DFT results

We ran DFT-PBEsol on KCdSb (P4/nmm) (+2% biaxial strain in the (001) plane) and found that its lattice parameter along the a axis is 4.883 Å, its length of lattice vector c is 8.032 Å, its density is 4.738 g/cm3, its mean nearest-neighbor separation is 3.177 Å, its distance from antimony to the closest atom in its first coordination shell is 2.965 Å and its longest center-to-vertex distance in the Sb coordination polyhedron is 2.965 Å. In experiments on unstrained KCdSb (tetragonal, P4/nmm), a = 4.778, c = 8.277 Å (powder XRD).

We ran DFT-PBE on Fe2SSe (P-6m2) and found that its lowest optical phonon frequency at Γ (imaginary shown as negative) is 112.2 cm⁻¹.